First-principles data

We ran PBE+U on Rb3MnNiO4 in Cmcm, no. 63 and found that its magnetic moment is 0.44 μ_B/atom.

We ran GGA-PBE on NaFeNb2O6 in P4/mmm, no. 123 (on the lattice of NaScNb2O6) and found that its magnetic moment is 0.32 μ_B/atom.

When Mn3Co2IrGe6 in Cmmm, no. 65 is calculated with AM05, the magnetic moment is 0.43 μ_B/atom.

When V2O2Te in I41md (at 15 GPa) is calculated with GGA-PBEsol, the magnetic moment is 0.00 μ_B/atom.

When vanadium(IV) oxide(B) (at 3 GPa) is calculated with GGA-PBE, the magnetic moment is 0.33 μ_B/atom.

When Na3VP2 in Ibam, no. 72 is calculated with GGA-PBE, the magnetic moment is 0.03 μ_B/atom.

When Pb2TiMnO6 in P4/mmm, no. 123 is calculated with GGA-PBE, the magnetic moment is 0.30 μ_B/atom.

When Fe2SbTe in P-6m2 (+0.8% uniaxial strain along [0001]) is calculated with GGA-PBEsol, the magnetic moment is 0.57 μ_B/atom.

We ran r²SCAN on Cr2WMoN4 in Pmm2, no. 25 (-1.5% biaxial strain in the (001) plane) and found that its magnetic moment is 0.44 μ_B/atom.

We ran GGA-PBEsol on HfTi4Cr2N7 in R3m, no. 160 and found that its magnetic moment is 0.33 μ_B/atom.

We ran GGA-PBEsol on InVO3 in Pnma, no. 62 (on the lattice of InCrO3) and found that its magnetic moment is 0.39 μ_B/atom.

When NiAs (nickel monoarsenide) in P6_3/mmc, no. 194 (on the lattice of MnAs) is calculated with r²SCAN, the magnetic moment is 0.00 μ_B/atom.

When CoAg in P-6m2, no. 187 (-2.4% uniaxial strain along [1-100]) is calculated with WC, the magnetic moment is 0.87 μ_B/atom.

We ran LAK on CuMnS2 in R-3m, no. 166 (on the lattice of CuMnSe2) and found that its magnetic moment is 1.00 μ_B/atom.

When MnFe5Ni6 in P4/mmm is calculated with GGA-PBEsol, the magnetic moment is 1.45 μ_B/atom.

When Cs2AgV3F12 in R-3m, no. 166 is calculated with PBE+U, the magnetic moment is 0.33 μ_B/atom.

We ran r²SCAN on Cu2Cr6B4O17 in Cm, no. 8 and found that its magnetic moment is 0.00 μ_B/atom.

We ran GGA-PBE on Sc3Co9Sn3Si2 in P-62m and found that its magnetic moment is 0.00 μ_B/atom.

When CrTiCN in Cm (+3.6% shear strain between [001] and [010]) is calculated with GGA-PBEsol, the magnetic moment is 0.00 μ_B/atom.

We ran LDA on FeCoPtNi in Pmmm, no. 47 (+1% biaxial strain in the (001) plane) and found that its magnetic moment is 1.36 μ_B/atom. In the lab, unstrained FeCoPtNi (alloy, Fm-3m) shows a saturation moment per atom of 1.452 μB (50 K, isothermal magnetization).

When CuTlF4 in R-3m, no. 166 is calculated with revTPSS, the magnetic moment is 0.08 μ_B/atom.

When FePt3 in P4/mmm, no. 123 (at 3 GPa) is calculated with r²SCAN, the magnetic moment is 0.00 μ_B/atom. In experiments on FePt3 (disordered fcc, Fm-3m) at ambient pressure, the saturation moment per atom is 1 μB (disordered by cold working, low temperature).

When GdPd in Cmcm, no. 63 (-0.5% uniaxial strain along [010]) is calculated with GGA-PBEsol, the magnetic moment is 3.59 μ_B/atom.

When LiLa2RuO6 in P2_1/c, no. 14 is calculated with GGA-PBE (remark: not the ground state), the magnetic moment is 0.30 μ_B/atom.

When KMn3TaO9 in Pmn2_1, no. 31 is calculated with PBE+U, the magnetic moment is 0.64 μ_B/atom.

When rutile nickelous fluoride in P4_2/mnm, no. 136 is calculated with PBE+U (remark: not the ground state), the magnetic moment is 0.67 μ_B/atom.

When Sr2RuSnO6 in P4/mcc, no. 124 is calculated with GGA-PBEsol, the magnetic moment is 0.20 μ_B/atom.

We ran RPBE on gamma′-Fe4C in Pm-3m and found that its magnetic moment is 1.64 μ_B/atom.

When SrFeNO2 in P4/mmm, no. 123 is calculated with GGA-PBE, the magnetic moment is 0.43 μ_B/atom.

When cubic monostrontium ruthenate is calculated with GGA-PBE, the magnetic moment is 0.30 μ_B/atom. Experiment gives SrRuO3 (orthorhombic perovskite, Pnma) a saturation moment per atom of 0.32 μB (single crystal, magnetization).

When ScFeGe in P-62m is calculated with LDA, the magnetic moment is 0.49 μ_B/atom.

When Mn2Rh2SbPb3 in Pm is calculated with vdW-DF2, the magnetic moment is 0.00 μ_B/atom.